Simulation summary

- Al2Ga2SeTe5 in P1: HSE06 calculated band gap Eg 1.48 eV
- Br2I2Li2Zn in P1, uniaxial [010] strain of +2%, laterally clamped: r2SCAN (remark: doubtful) reciprocal of the direction-averaged inverse hole effective mass 1.276 m₀
- C8H5ClN4 in P-1, (001) plane strained biaxially by -0.5%: rVV10 volume 10.9 Å³/atom [measured: unstrained C8H5ClN4 (P-1): volume = 11.48 Å³/atom (187 K, diffraction)]
- Ca2O8Pb3 in C2/m: PBEsol (remark: doubtful) reciprocal of the direction-averaged inverse hole effective mass 4.881 m₀
- C6H10O3 in P32, P = 8 GPa: r2SCAN+D3(BJ) volume 6.4 Å³/atom [measured: C6H10O3 (P32) at ambient pressure: volume = 8.81 Å³/atom (180 K, diffraction)]
- Co3Ni2Pd2 in R3m, -3% biaxial strain parallel to (11-20), zero out-of-plane strain: r2SCAN near-Fermi-level density of states (DOS, window half-width ≈ 0.2 eV) 0.984 states/eV per atom, spin polarization ratio near the Fermi energy -72.97 %, maximum site-projected spin moment 1.998 μ_B
- Se8Si3Sn in C2: HSE06 ΔEf -0.47 eV per atom
- CoLa2MgO6 in R-3, uniaxial [0001] strain of +1.6%, laterally clamped: PBEsol+SOC calculated band gap Eg 0.00 eV
- BaF5Pd in Immm, (001) plane strained biaxially by +1%: r2SCAN volume 19.2 Å³/atom
- Ag8In3Sn in R3m, keeping the Cu8In3Sn lattice: optPBE-vdW calculated band gap Eg 0.00 eV
- RuCo3Ni in R3m: PET-OMat-S (machine-learned potential) Voigt–Reuss–Hill shear modulus 104.2 GPa, VRH-averaged elastic modulus E 265.9 GPa, c11 375.7 GPa, c12 140.9 GPa, c13 95.75 GPa, c33 370.4 GPa
- B6Nb5 in Cmmm, (100) plane strained biaxially by -1.6%: mBEEF near-Fermi-level density of states (DOS, window half-width ≈ 0.4 eV) 0.259 states/eV per atom
- Pt3V in Pm-3m: RPA@PBEsol (remark: doubtful: it includes the strain energy of another functional's geometry) ΔEf -0.49 eV per atom [measured: Pt3V (I4/mmm): formation enthalpy = -110 kJ/mol (direct synthesis calorimetry at 1473 K)]
- AgLa2Pb in Fm-3m: PBEsol near-Fermi-level density of states (DOS, window half-width ≈ 0.2 eV) 1.045 states/eV per atom, average vF 2.375 10⁵ m/s, Voigt–Reuss–Hill shear modulus 14.21 GPa, VRH-averaged elastic modulus E 39.32 GPa, c11 66.07 GPa, c12 51.72 GPa
- S3TeTi2 in P3m1, P = 6 GPa: optB88-vdW near-Fermi-level density of states (DOS, window half-width ≈ 0.2 eV) 0.364 states/eV per atom
- L12 SiU3: HSE06 near-Fermi-level density of states (DOS, window half-width ≈ 0.2 eV) 0.833 states/eV per atom, average vF 4.047 10⁵ m/s
- Pb5Se7Sn2 in Immm: PET-MAD-S 1.6 (machine-learned potential) volume 29.0 Å³/atom
- PdPt2Si2 in P4/mbm: r2SCAN+rVV10 near-Fermi-level density of states (DOS, window half-width ≈ 0.2 eV) 0.129 states/eV per atom
- AlC3Ge2NSi in Pm: HSE06 conduction-band effective mass 0.36 m₀
- CdZn6Se7 in R3m: r2SCAN+SOC reciprocal of the direction-averaged inverse hole effective mass 0.397 m₀
- Br2Cl4CsIrRb in I-4m2: PBEsol mass density 4.534 g cm⁻³, mean NN distance 2.631 Å, cell length a 7.289 Å, c-axis length 9.821 Å, average distance from the Ir site to its 6 nearest neighbors 2.369 Å
- Ta in Im-3m: MACE-MPA-0 (machine-learned potential) total energy with respect to the Cccm structure -122.7 meV/atom
- BiGaNa in C2/m: PBEsol ΔEf -0.16 eV per atom
- Zr3ZnIn2 in P4/mmm: PET-MAD-S 1.6 (machine-learned potential) (remark: without LO-TO splitting) highest optical phonon frequency at Γ 193 cm^-1